| compound | symmetry | system | method | remark | result | experimental value |
|---|---|---|---|---|---|---|
| tetragonal LaPd2P2 | No. 139 | (001) biaxial strain, ε = +2.4% | PBEsol | - | unit-cell edge length a 4.256 angstrom; lattice parameter c 9.643 angstrom; theoretical density 7.865 g/cm³; ⟨dNN⟩ 2.538 angstrom; minimum distance from Pd to its nearest neighbors 2.486 angstrom; maximum first-shell bond length around palladium 2.486 angstrom | unstrained LaPd2P2 (I4/mmm): a = 4.188, c = 9.857 Å |
| trigonal SrHfCO | No. 156 | - | PBEsol | - | calculated minimum direct energy gap 1.602 eV | - |
| W2MoN3 | Amm2 | +1% biaxial strain in the (001) plane | r²SCAN | - | unit-cell edge length a 2.907 angstrom; cell length b 2.890 angstrom; lattice parameter c 14.78 angstrom; theoretical density 13.52 g/cm³; ⟨dNN⟩ 2.188 angstrom; minimum distance from Mo to its nearest neighbors 2.213 angstrom | - |
| monoclinic ordered Sc0.25Ga0.25Al0.5N | No. 6 | (010) biaxial strain, ε = +4.5% | GW (G0W0@PBE) | - | calculated minimum direct energy gap 4.031 eV | - |
| rhombohedral Lu2ScAlO6 | No. 146 | - | PBE | - | average electron effective mass 0.71 mₑ | - |
| Ge2Si3 | R3m | +2% biaxial strain in the (0001) plane | r²SCAN | - | hole effective mass mh* harmonically averaged over directions 0.172 mₑ; strain energy per atom 10.78 meV/atom; average in-plane normal stress (+ tensile, − compressive) 3.982 GPa | - |
| Hf9WCr3As | P63/mmc | - | PBE | - | magnetization M 0.00 μB per atom | - |
| hexagonal ordered W0.5Mo0.5SeTe | No. 187 | (0001) biaxial strain, ε∥ = +2.4%, ε⊥ = 0 | LDA | doubtful: the gap is so narrow that the bands may be inverted | average electron effective mass 0.61 mₑ | - |
| SrZrIn3Sn3 | P4mm | - | SevenNet-0 (machine-learned potential) | without LO-TO splitting | highest Γ-point phonon frequency 118 1/cm | - |
| tetragonal Ca4PBiO | No. 107 | (100) biaxial strain, ε = +1% | PBE | - | lowest optical-branch frequency at the BZ center (negative for an imaginary mode) 75.21 1/cm | - |
| tetragonal ordered PbZr0.5Ti0.5O3 | No. 99 | (001) biaxial strain, ε∥ = +1.6%, ε⊥ = 0 | PBEsol | - | strain energy per atom 6.545 meV/atom; average in-plane normal stress (+ tensile, − compressive) 4.793 GPa | - |
| rhombohedral CuGaAsCl | No. 160 | - | PBE+D3(BJ) | - | calculated band gap 0.00 eV | - |
| cubic LiZnN | No. 216 | (110) biaxial strain, ε = -0.8% | PBE+D3 | - | lowest optical-branch frequency at the BZ center (negative for an imaginary mode) 370.2 1/cm | - |
| rhombohedral AlInO3 | No. 161 | at p = 15 GPa | PBE | - | average electron effective mass 0.31 mₑ | - |
| Bi2SeTe2 | - | two-dimensional structure, uniaxial strain εyy = +1%, y in-plane and ⊥ shortest lattice vector | PBE | - | ⟨dNN⟩ 3.046 angstrom; height difference Δz between the highest and lowest atoms 7.409 angstrom; minimum distance from Bi to its nearest neighbors 2.904 angstrom; maximum first-shell bond length around bismuth 3.283 angstrom; in-plane strain perpendicular to the loading direction -0.275 % | - |
| trigonal Sr2GeMnO6 | No. 164 | - | PBEsol | not the ground state | average volume per atom 12.4 Å3/atom | - |